Simulation summary

At the rev-vdW-DF2 level, SnHf₂Se₄Te₂ in P3m1, trigonal shows a formation energy per atom of -0.8 eV/atom.
According to DFT-LDA, thiospinel Cr₂MgS₄ has a net magnetization of 0.9 μB per atom.
According to WC, WMoSi4 in Cmme (-1% biaxial strain in the (010) plane) has a mean density of states in a window of roughly ±0.4 eV centred on EF of 0.122 states/eV per atom.
According to AM05, AlBiS₃ in P2₁/m, monoclinic (remark: doubtful: it includes the strain energy of another functional's geometry) has a formation energy per atom of -0.7 eV/atom.
When Sn4Au (η, Aea2) is measured, the formation enthalpy is -38.7 kJ/mol (273 K). At the TPSS level, η-Sn₄Au in Ccce, orthorhombic (remark: doubtful: it includes the strain energy of another functional's geometry) shows a formation energy per atom of -0.1 eV/atom.
According to r2SCAN+D3(BJ), PtHfSSe₃ in P3m1, trigonal has a formation energy per atom of -1.1 eV/atom.
At the DFT (PBEsol) level, FeSc₃C₄ in Immm, orthorhombic shows a mean density of states in a window of roughly ±0.2 eV centred on EF of 0.381 states/eV per atom, a spin polarization around the Fermi energy of -10.06 % and a maximum site-projected spin moment of 0.585 μB.
At the PET-MAD-S 1.6 (machine-learned potential) level, Ti₂CN in P3̄m1, trigonal shows a lowest Γ-point phonon frequency excluding acoustic modes (imaginary reported as negative) of 233.2 1/cm.
According to WC, AlCuRuW in Pmmm, orthorhombic (at 2.5 GPa) has a mean density of states in a window of roughly ±0.2 eV centred on EF of 0.471 states/eV per atom and an avg. Fermi velocity vF of 5.124 10⁵ m/s.
According to DFT (PBEsol), ScBiO₃ in R3c, rhombohedral (at 5 GPa) has a unit-cell parameter a of 5.664 Å, a lattice constant c of 13.95 Å, a crystal density of 7.761 g/cc, a nearest-neighbor distance averaged over all atoms of 2.093 Å and a minimum distance from Bi to any other atom of 2.324 Å.
According to PET-OMAD-S (machine-learned potential), TiAl2 in Cmmm (-1.2% biaxial strain in the (001) plane) (remark: without LO-TO splitting) has a highest-frequency Γ mode without LO–TO splitting of 356 1/cm.
According to DFT (PBE), ordered In₀.₅Al₀.₅P in P4̄m2, tetragonal (uniaxial [110] strain of +0.5%) has a lowest Γ-point phonon frequency excluding acoustic modes (imaginary reported as negative) of 101.6 1/cm.
At the r2SCAN meta-GGA level, ordered Mg₀.₅Zn₀.₅O in P3m1, trigonal ((101̄0) in-plane biaxial strain of -2%) shows an atomic volume of 9 Å³ per atom.
As measured, TiSe2 (P-3c1) has a band gap of 0.09 eV (film, 3 layers, 10 K, ARPES). According to r2SCAN meta-GGA, TiSe₂ in P3̄m1, trigonal (lattice fixed to that of SnSe₂) (remark: doubtful: the gap is so narrow that the bands may be crossed or inverted) has a calculated minimum direct band gap of 0.071 eV.
At the HSE06 hybrid DFT level, Bi₂Au₃PS₆ in P3̄m1, trigonal shows a calculated band-gap energy of 0.0 eV.
At the GW (G0W0@PBE) level, Si₂GeO₆ in C2, monoclinic shows a calculated minimum direct band gap of 7.882 eV.
According to PET-MAD-S 1.6 (machine-learned potential), AlSbP2I2 in P2/m (remark: doubtful: it relaxed to a cell whose proportions differ from the given one's by over 8%) has a modulus of rigidity (Hill average) of 14.61 GPa and an E_VRH of 37.45 GPa.
At the MACE-MPA-0 (machine-learned potential) level, Hg₂CuMn in P4/mmm, tetragonal shows a lowest Γ-point phonon frequency excluding acoustic modes (imaginary reported as negative) of 53.38 1/cm.
According to DFT (PBEsol), WS₃ in P4/ncc, tetragonal has an atomic volume of 24 Å³ per atom.
At the LAK level, Sn₂Ni₃Ag₂ in Cm, monoclinic (-4.5% biaxial strain in (010), no Poisson relaxation) shows a mean density of states in a window of roughly ±0.2 eV centred on EF of 0.514 states/eV per atom.
At the PBE+D3(BJ) level, Al₂S₃ in Cc, monoclinic (lattice fixed to that of Ga₂S₃) shows a hole effective mass mh* harmonically averaged over directions of 1.448 m₀.
At the DFT (PBE) level, a sheet of MoS2 (-2% uniaxial strain along a shortest lattice vector) (remark: without LO-TO splitting) shows a highest-frequency Γ mode without LO–TO splitting of 462 1/cm.
At the PET-OMAD-S (machine-learned potential) level, PtP₂ in Pa3̄, cubic (lattice fixed to that of PtAs₂) shows a K0 of 85 GPa.
According to r2SCAN meta-GGA, ordered Si₀.₅Ge₀.₅ in Imm2, orthorhombic has a modulus of rigidity (Hill average) of 63.45 GPa, an E_VRH of 152.5 GPa, a ν_VRH of 0.202, a Vickers hardness HV from an empirical formula of 9.581 GPa and a speed of sound (longitudinal, polycrystalline) of 6.580 km/s.
At the MACE-MPA-0 (machine-learned potential) level, Pt₂FeMn in Pmmm, orthorhombic shows a formation energy per atom of -0.3 eV/atom.
According to PET-OMAD-S (machine-learned potential), ordered Cd₀.₅Zn₀.₅S in P4̄m2, tetragonal (lattice fixed to that of CdZnSe₂) has a lowest Γ-point phonon frequency excluding acoustic modes (imaginary reported as negative) of 74.83 1/cm.
At the r2SCAN+D3(BJ)-ATM level, SnTiSr₂O₆ in Pmm2, orthorhombic (remark: doubtful) shows a hole effective mass mh* harmonically averaged over directions of 1.133 m₀.
When Zn (P63/mmc) is measured, the band gap is 0 eV (a metal, no gap). At the PBE+D3 level, Zn in R3̄m, rhombohedral shows a calculated band-gap energy of 0.0 eV.
According to r2SCAN meta-GGA, ordered Sn₀.₅Si₀.₅O₂ in Cmmm, orthorhombic has a formation energy per atom of -2.2 eV/atom.
According to DFT (PBE), Li₅AuCl₆ in R3, rhombohedral (ε = +2.4% along [0001], all other strain components zero) has an E_strained − E_unstrained of 1.197 meV/atom and a uniaxial stress σ (positive in tension) of 0.917 GPa.
According to DFT (PBE), Pb2HfTiO6 in P4/mmm has a lowest Γ-point phonon frequency excluding acoustic modes (imaginary reported as negative) of -221.8 1/cm and an ε∞ (isotropic average) of 7.386.
According to DFT (PBEsol), Co₃Rh₃ScP₄ in Pm, monoclinic (uniaxial [010] strain of -3.6%) has a longest Co bond length in the first coordination shell of 2.822 Å and an average Poisson strain of 1.258 %.